{"formula": "CaFe4O6", "sg": "Cmcm, #63", "xc": "r²SCAN+U", "V/N [A^3/atom]": 10.6, "experiment": "volume 10.61 Å³/atom (diffraction)"}
{"formula": "PPdSr", "sg": "P63/mmc, #194", "xc": "r2SCAN meta-GGA", "V/N [A^3/atom]": 22.0}